Calculated properties

GaIrSn (space group F-43m) | r²SCAN | volume 19.2 Å³ per atom
ErNiSb2 (space group P4/nmm) | r²SCAN | volume 21.7 Å³ per atom
IrLaMgSn2 (space group P4/nmm) | r²SCAN | volume 24.4 Å³ per atom
PtIrBrCl7 (space group C222) | r²SCAN+rVV10 | volume 24.0 Å³ per atom
CsPd2BiSb (space group I4mm) | GGA-PBE | volume 32.0 Å³ per atom
AlBBaO4 (space group C2/c) | r²SCAN | volume 15.2 Å³ per atom
L10 NiZn (space group P4/mmm) | GGA-PBE | volume 12.1 Å³ per atom [measured: volume = 12.19 Å³/atom (diffraction)]
ordered Ba0.5Sr0.5Cu (space group P63mc) | r²SCAN+rVV10 | volume 32.6 Å³ per atom
BaLaCu4 (space group P6/mmm) | r²SCAN | volume 22.6 Å³ per atom
Au2IrTi2 (space group I4/mmm), treated as non-magnetic | r²SCAN+rVV10 | volume 16.0 Å³ per atom
cubic Laves phase GdIr2 | r²SCAN | volume 18.0 Å³ per atom [measured: volume = 17.93 Å³/atom (diffraction)]
Ba2H2Pd (space group I4/mmm) | GGA-PBEsol | volume 22.4 Å³ per atom
B2AsP (space group R3m) | r²SCAN+rVV10 | volume 12.6 Å³ per atom
Pd3Sr (space group Pm-3m) | GGA-PBE | volume 19.1 Å³ per atom
Al5CuNd3 (space group P-62m), treated as non-magnetic | r²SCAN | volume 21.9 Å³ per atom
CaCu4Al (space group Cmmm) | r²SCAN | volume 15.3 Å³ per atom
LuNaO2 (space group C2/m) | r²SCAN | volume 12.8 Å³ per atom
Li3BN2 (space group P42/mnm) | r²SCAN+rVV10 | volume 9.2 Å³ per atom [measured: volume = 9.45 Å³/atom (diffraction)]
hexagonal AlGdPd | r²SCAN | volume 20.2 Å³ per atom
CrFeK4O8 (space group P21/m) | r²SCAN | volume 16.4 Å³ per atom
CuPdY2 (space group Fm-3m) | GGA-PBE | volume 21.5 Å³ per atom
Ba3Bi2La (space group Cmcm) | GGA-PBE | volume 43.0 Å³ per atom
ScSn2Sr2 (space group Cmmm) | r²SCAN | volume 32.7 Å³ per atom
O4TeZr (space group P21/c) | r²SCAN+D4 | volume 13.0 Å³ per atom
NbRuBi (space group I4/mmm) | r²SCAN+rVV10 | volume 21.9 Å³ per atom
layered α-AlLiO2 | r²SCAN | volume 8.0 Å³ per atom [measured: AlLiO2 (P41212): volume = 10.43 Å³/atom (345 K, diffraction)]
Br2P2Pd (space group P21/c) | r²SCAN | volume 26.4 Å³ per atom
F3Sn (space group R-3) | r²SCAN | volume 17.0 Å³ per atom
ordered CuBr0.5Cl0.5 (space group I-42d) | r²SCAN+rVV10 | volume 20.4 Å³ per atom
Tl3SeBr (space group Cmcm) | r²SCAN+rVV10 | volume 33.5 Å³ per atom
gamma-GeSe | r²SCAN+D4 | volume 23.9 Å³ per atom [measured: GeSe (Pnma): volume = 22.57 Å³/atom (diffraction)]
Al2O4Zn spinel (space group Fd-3m) | GGA-PBEsol | volume 9.5 Å³ per atom [measured: volume = 9.44 Å³/atom (diffraction)]